Calculated properties

Compound; Symmetry; System; Functional; Remark; Volume per atom [Å3/atom]; experiment
Ni2PtPd; P2/m, No. 10; -; GGA-PBEsol; -; 12.8; -
AlB2-type chromium diboride; P6/mmm, No. 191; -; BLYP; "not the ground state; doubtful"; 8.0; volume = 7.82 Å³/atom (diffraction)
Ni4Ba3Ge12Si4; I4/mmm, No. 139; -; GGA-PBE; -; 19.6; -
LaLuO3 (lanthanum lutetium oxide); R-3c, No. 167; -; MACE-MPA-0 (machine-learned potential); -; 14.8; -
SnHfO4; Cmmm, No. 65; -0.5% strain applied along the [010] axis; GGA-PBE; -; 12.6; -
cubic pyrochlore yttrium pyrogermanate; -; -; GGA-PBE; -; 11.4; Y2Ge2O7 (P43212): volume = 13.01 Å³/atom (295 K, diffraction)
ReMo3S4Se4; P3m1, No. 156; under biaxial strain of +1% in the (0001) plane; PBE+D3(BJ); -; 18.5; -
Cd2K4CS2; P4/mmm, No. 123; -; GGA-PBE; -; 27.8; -